{"compound": "NaAuCo2O3", "space_group": "P212121", "method": "PBE+U", "E_f [eV/atom]": -1.07}
{"compound": "LiFePO4", "space_group": "R-3", "method": "PBE", "remark": "not the ground state", "largest local spin magnetic moment μ_spin [Bohr magnetons]": 3.307, "measured": "LiFePO4 (olivine, Pnma): ordered moment 3.93 μB (single crystal, for Fe, 10 K, single-crystal neutron diffraction)"}
{"compound": "Ag6InSn", "space_group": "P4/mmm", "system": "ε_[001] = -1%, uniaxial", "method": "PBEsol", "mean transverse normal strain [%]": 0.439}
{"compound": "SrPd2As2", "space_group": "I4/mmm", "method": "PET-OMAD-S (machine-learned potential)", "atomic volume [Å3/atom]": 19.5}